Computed values

crystal	symmetry	case	experiment	method	remark	result
HfTi<sub>2</sub>O<sub>6</sub>	#1	neutral O-site vacancy (site 3 of 6), 36 atoms/cell	-	PBEsol	-	largest spin moment on one atom 0.354 μB
SrMgAu5	I-4m2	(100) surface, 3.6 Å film	-	r²SCAN+SOC	doubtful: it includes the strain energy of another functional's geometry	surface energy 1.08 J/m²
YScAlInN4	Cm	C substituting for N (next to 2 Al, 1 In, 1 Sc and 2 Y), 1 in 16	-	PBEsol	-	substitution energy 3.80 eV
Li<sub>2</sub>BaAs<sub>2</sub>	#139	(100) face, film thickness 6.7 Å	-	PBEsol	-	electron affinity 2.68 eV
Cu<sub>3</sub>AgIn<sub>4</sub>Te<sub>8</sub>	#160	-	-	PET-MAD-S 1.6 (machine-learned potential)	-	formation energy -0.33 eV per atom
Ta2Mn	I4/mmm	-	-	PBEsol	-	elastic constant C13 170.9 GPa; elastic constant C33 366.5 GPa; elastic constant C44 92.88 GPa; Poisson's ratio (Hill average) 0.316; longitudinal speed of sound in a polycrystal 4.969 km/s; transverse speed of sound in a polycrystal 2.575 km/s
MgPd6Zn5	Cmmm	neutral Zn vacancy (site 2 of 3), 36-atom cell	-	HSEsol	-	density of states within about 0.4 eV of the Fermi level 0.187 states/eV per atom
Mg<sub>2</sub>CdZnTe<sub>4</sub>	#121	neutral Cd-site vacancy, 32 atoms/cell	-	PBEsol	doubtful: the moment doesn't fit the electron count, so bands are partly filled on this k-mesh	net spin moment of the cell 1.003 μB; largest spin moment on one atom 0.144 μB
1T-SiTe2	P-3m1	-	-	r²SCAN+rVV10	-	lattice constant a 3.788 Å; lattice constant c 6.778 Å
Fe3C-type Pt<sub>3</sub>Si	-	(001) face, film thickness 13.8 Å	-	r2SCAN	-	density of states within about 0.2 eV of the Fermi level 0.416 states/eV per atom
KIrS<sub>2</sub>	#160	(11-20) face, film thickness 5.5 Å	-	PBEsol	-	surface energy 0.95 J/m²
ZrNiGe	#186	-	-	HSE06	-	calculated band gap 0.00 eV
Ti<sub>3</sub>TaIn<sub>2</sub>	#164	-	-	HSE06	doubtful: it includes the strain energy of another functional's geometry	formation energy -0.15 eV per atom
Au<sub>7</sub>Zn	#225	Ga substituting for Zn, 1 in every 4 substituted	-	r2SCAN	-	density of states within about 0.4 eV of the Fermi level 0.303 states/eV per atom
Ba<sub>2</sub>Zn<sub>2</sub>SiSn	#187	K substituting for Ba, 1 in every 8 substituted	-	HSE06	-	density of states within about 0.4 eV of the Fermi level 0.197 states/eV per atom
La<sub>2</sub>PtAl<sub>3</sub>	#166	Zn substituting for Al, 1 in every 12 substituted	-	TM	doubtful: it includes the strain energy of another functional's geometry	substitution energy 0.37 eV
LiMnF<sub>4</sub>	#14	(001) face, film thickness 13.1 Å	-	HSE06	-	surface energy 0.31 J/m²
YNi<sub>4</sub>Sb<sub>2</sub>	#136	-	-	PET-OMat-S (machine-learned potential)	-	shear modulus (Hill average) 41.67 GPa; Young's modulus (Hill average) 112.2 GPa; elastic constant C11 145.5 GPa; elastic constant C12 103.9 GPa; elastic constant C13 104.3 GPa; elastic constant C33 193.4 GPa
CuPt-ordered In<sub>2</sub>PAs	-	(11-20) face, film thickness 4.2 Å	-	PBEsol	-	surface energy 0.51 J/m²
Ni<sub>8</sub>In<sub>2</sub>P	#123	-	-	HSE06	-	density of states within about 0.4 eV of the Fermi level 0.377 states/eV per atom
TiPtSe<sub>3</sub>Te	#156	neutral Se-site vacancy (site 1 of 3), 24 atoms/cell	-	r²SCAN+rVV10	doubtful: the average over energy may be far from the value at the Fermi level itself, and can even change the other way	density of states within about 0.4 eV of the Fermi level 0.479 states/eV per atom
Hf<sub>2</sub>Ni<sub>2</sub>Zn<sub>3</sub>	#12	(100) face, film thickness 4.1 Å	-	optPBE-vdW	doubtful: it includes the strain energy of another functional's geometry	surface energy 1.87 J/m²
BeCd<sub>4</sub>Se<sub>5</sub>	#82	-	-	PBEsol	-	formation energy -0.59 eV per atom
YNiZn<sub>3</sub>	#11	-	-	LDA	doubtful: it includes the strain energy of another functional's geometry	formation energy -0.33 eV per atom
α-PbO2-type TiO<sub>2</sub>	-	(110) face, film thickness 3.5 Å	TiO2 (P42/mnm): ionisation energy = 8.2 eV ((110) face)	HISS	-	ionization potential 9.44 eV
CuGe<sub>2</sub>As<sub>3</sub>	#44	(010) face, film thickness 11.8 Å	-	PBEsol	-	surface energy 0.71 J/m²
Mg<sub>2</sub>SeI<sub>2</sub>	#164	-	-	LDA	-	volume 26.7 Å³ per atom
MnP-type PtSi	-	Pb substituting for Si, 25% Pb doping	-	PBEsol	-	density of states within about 0.4 eV of the Fermi level 0.303 states/eV per atom
HgIn<sub>2</sub>PbCl<sub>4</sub>	#12	-	-	PET-OMat-S (machine-learned potential)	-	volume 32.4 Å³ per atom
Ti2Nb5Mo	I4/mmm	Ta substituting for Nb (14-fold site), 1 in 20	-	MS0	doubtful: it includes the strain energy of another functional's geometry	substitution energy -0.01 eV
NaSr<sub>2</sub>RuO<sub>6</sub>	#14	neutral antisite Sr on the Na sublattice, 40 atoms/cell	-	PBEsol	-	net spin moment of the cell 4.923 μB; largest spin moment on one atom 0.663 μB
Ti2AgAl3	C2/m	Cu substituting for Ag, 1 in 6	-	r2SCAN	-	substitution energy -0.30 eV